Calculated properties

SevenNet-0 (machine-learned potential) gives IrCo3Si8 in No. 65 an enthalpy of formation of -0.46 eV/atom.
PBE gives Ti5CN4 in No. 166 a D(E) averaged from about 0.2 eV below to about 0.2 eV above E_F of 0.370 states/eV per atom.
LDA predicts that Sr2ZrTiO6 in P4mm has a min. optical phonon freq. at Γ (imag. as negative) of -55.96 cm^-1, a direction-averaged optical dielectric constant of 5.179, a directionally averaged long-wavelength refractive index of 2.276 and an optical birefringence (extraordinary minus ordinary) of -0.066.
PBE gives TiHfSi2 in No. 25 (at the lattice parameters of TiTaSi2) a calculated VBM–CBM gap of 0.00 eV.
PBE predicts that ScLuTa2O8 in No. 44 has a direction-averaged hole mass m_h (harmonic mean) of 2.250 m_0.
PBEsol gives Cd2ZnTe3 in No. 119 (uniaxially strained by -1% along [001]) a V/N of 32.0 A^3/atom.
PET-OMat-S (machine-learned potential) gives a 2D sheet of Cr2Te2P (remark: not the ground state) an enthalpy of formation of -0.23 eV/atom.
PBEsol gives Ga5P4As in Cm a V/N of 20.6 A^3/atom.
PET-OMAD-S (machine-learned potential) predicts that WMo3 in No. 65 (uniaxially strained by -1.5% along [010]) has a min. optical phonon freq. at Γ (imag. as negative) of 98.75 cm^-1.
PBEsol+SOC gives fcc indium a calculated VBM–CBM gap of 0.00 eV. When In (I4/mmm) is measured, the band gap is 0 eV (a metal, no gap).
PET-OMAD-S (machine-learned potential) gives CuInSn2P4 in No. 82 a Voigt–Reuss–Hill shear modulus of 30.99 GPa, an isotropic Young's modulus in the Voigt–Reuss–Hill (VRH) scheme of 81.22 GPa, a single-crystal elastic constant C11 of 97.06 GPa, a single-crystal elastic constant C12 of 58.12 GPa, a single-crystal elastic constant C13 of 58.73 GPa and a single-crystal elastic constant C33 of 98.06 GPa.
rev-vdW-DF2 gives α-Hg2MoO4 in C2/c an enthalpy of formation of -1.38 eV/atom.
PBEsol gives tetragonal potassium bifluoride (uniaxially strained by +1.5% along [110]) a static ε_r of 6.2.
PBEsol+SOC predicts that a 2D sheet of Al2SeS has an ionisation energy of 6.05 eV.
PBEsol predicts that TaMoW2 in No. 216 has a V/N of 16.0 A^3/atom.
PBE+U gives Mn3Al2O6 in Cm a V/N of 11.5 A^3/atom.